compound & symmetry & case & theory & remark & result & measured \\
\hline
BeO & P42/mnm & -0.5% uniaxial strain along [001] & r2SCAN-L & - & strain energy 0.297 meV per atom; tension-positive uniaxial stress -2.127 GPa & - \\
Nb$_{2}$Ni & I4/mcm & +2.4% biaxial strain in the (100) plane & r²SCAN & - & computed band-gap energy 0.00 eV & - \\
HfZrS3Te & P3m1 & - & r²SCAN & doubtful: it includes the strain energy of another functional's geometry & heat of formation -1.61 eV atom⁻¹ & - \\
CdHf & P4/nmm & on the lattice of HfAg & GGA-PBEsol & - & electronic DOS in a window of about ±0.2 eV centered on the Fermi energy 0.723 states/eV per atom; mean magnitude of the group velocity on the Fermi surface 3.792 10⁵ m/s & - \\
GeSiTa$_{2}$Zr$_{2}$ & P4mm & on the lattice of Ta2V2GeSi & LDA & - & computed band-gap energy 0.00 eV & - \\
NTiZr$_{3}$ & Pm$\bar{3}$m & - & LDA+SOC & - & electronic DOS in a window of about ±0.2 eV centered on the Fermi energy 1.015 states/eV per atom & - \\
stannite Cu2MnSnS4 & I-42m & - & HSE & - & computed band-gap energy 1.25 eV & band gap = 1.59 eV (stannite, direct) \\
TaMnIr2 & P4/mmm & - & HSEsol & doubtful: it relaxed to a cell whose proportions differ from the given one's by over 8% & computed band-gap energy 0.00 eV & - \\
Li$_{2}$P$_{2}$Rb$_{2}$Sr & R$\bar{3}$m & - & MACE-MPA-0 (machine-learned potential) & - & atomic volume 32.5 Å³/atom & - \\
SrCoSi6 & P4/mmm & - & GGA-PBEsol & - & atomic volume 16.1 Å³/atom & - \\
TiMoCo6 & P4/mmm & - & HSE & - & computed band-gap energy 0.00 eV & - \\
rubidium phosphide & P6$_{3}$/mmc & - & LDA & - & electronic DOS in a window of about ±0.2 eV centered on the Fermi energy 0.438 states/eV per atom & - \\
indium monosulfide & Pnnm & +0.5% biaxial strain in the (001) plane & GGA-PBEsol & - & strain energy 0.334 meV per atom; avg. in-plane stress (+ = tension) 0.459 GPa & - \\
CGe$_{2}$Si$_{3}$ & I$\bar{4}$m2 & -3.6% uniaxial strain along [110] & GGA-PBEsol & - & lowest ω$_{opt}$(Γ) (< 0 if imaginary) 77.31 cm-1 & - \\
HfS$_{6}$Ti$_{2}$ & P$\bar{3}$1m & -0.5% biaxial strain in the (0001) plane & PET-MAD-S 1.6+D3(BJ) (machine-learned potential) & without LO-TO splitting & highest Γ-point phonon frequency 378 cm-1 & - \\
Hf$_{6}$InSc$_{2}$ & Immm & - & MACE-MPA-0 (machine-learned potential) & - & atomic volume 22.3 Å³/atom & - \\
La$_{4}$O$_{8}$Pd$_{3}$ & I4/mmm & +1.6% biaxial strain in the (001) plane & r²SCAN & - & unit cell dimension a 4.206 Å; lattice parameter c 25.47 Å; ρ$_{calc}$ 7.392 g/cm3; average nearest-neighbor distance ⟨d$_{NN}$⟩ 2.248 Å; minimum distance from O to its nearest neighbors 2.103 Å; longest O bond length in the first coordination shell 2.413 Å & - \\
tetragonal zirconium dioxide & - & at 5 GPa & r²SCAN & - & B$_{0}$ 214 GPa & ZrO2 (P21/c) at ambient pressure: bulk modulus = 187 GPa (single crystal, average of single-crystal elastic constants from Brillouin scattering) \\
AuOSY & Cmme & - & GGA-PBEsol & - & heat of formation -2.00 eV atom⁻¹ & - \\
ditantalum silicide & I4/mcm & +1.2% uniaxial strain along [100] & GGA-PBEsol & without LO-TO splitting & highest Γ-point phonon frequency 441 cm-1 & - \\
AuNb$_{3}$ & Pm$\bar{3}$n & +1% biaxial strain in the (110) plane & HISS & - & electronic DOS in a window of about ±0.2 eV centered on the Fermi energy 1.105 states/eV per atom; strain energy 2.747 meV per atom; avg. in-plane stress (+ = tension) 2.967 GPa & - \\
Mn$_{7}$Pd & Fm$\bar{3}$m & - & MS-PBEl & doubtful & heat of formation 0.20 eV atom⁻¹ & - \\
In2Ga3Sb5 & I-4m2 & - & PET-MAD-S 1.6+D3(BJ) (machine-learned potential) & without LO-TO splitting & highest Γ-point phonon frequency 220 cm-1 & - \\
PbGe3Si6 & Imm2 & - & GGA-PBEsol & - & atomic volume 22.4 Å³/atom & - \\
AuSiSr & P$\bar{6}$m2 & - & GGA-PBEsol & - & elastic stiffness c13 43.47 GPa; elastic stiffness c33 72.65 GPa; elastic stiffness c44 29.85 GPa; unscreened plasma energy averaged over polarisation directions 4.923 eV; Drude ħω_p (ab-plane component) 5.745 eV; Drude ħω_p (c-axis component) 2.590 eV & - \\
WPdPt & Cmcm & - & LDA & - & electronic DOS in a window of about ±0.2 eV centered on the Fermi energy 0.608 states/eV per atom & - \\
Rb2Li2ZnCdSe4 & C222 & - & r²SCAN & - & atomic volume 25.7 Å³/atom & - \\
α-quartz GeO2 & P3121 & +0.8% uniaxial strain along [1-100] & r²SCAN & - & strain energy 0.137 meV per atom; tension-positive uniaxial stress 0.404 GPa & - \\
EuLaZn3In & P3m1 & - & GGA-PBEsol & without LO-TO splitting & highest Γ-point phonon frequency 183 cm-1 & - \\
Li2LaBiSe2S2 & P2/m & - & r²SCAN & - & ρ$_{calc}$ 5.076 g/cm3; average nearest-neighbor distance ⟨d$_{NN}$⟩ 2.818 Å; unit cell dimension a 6.844 Å; b-axis lattice constant 4.150 Å; lattice parameter c 7.133 Å; angle β between the conventional lattice vectors a and c 109.5 ° & - \\
YTiPt4Al2 & P-6m2 & - & r²SCAN & - & ρ$_{calc}$ 11.65 g/cm3; average nearest-neighbor distance ⟨d$_{NN}$⟩ 2.636 Å; unit cell dimension a 4.247 Å; lattice parameter c 8.860 Å; average distance from the Ti site to its 14 nearest neighbors 2.984 Å & - \\
Cl$_{6}$Pb$_{2}$V & C2/m & - & r2SCAN+rVV10 & - & lowest ω$_{opt}$(Γ) (< 0 if imaginary) 39.06 cm-1 & - \\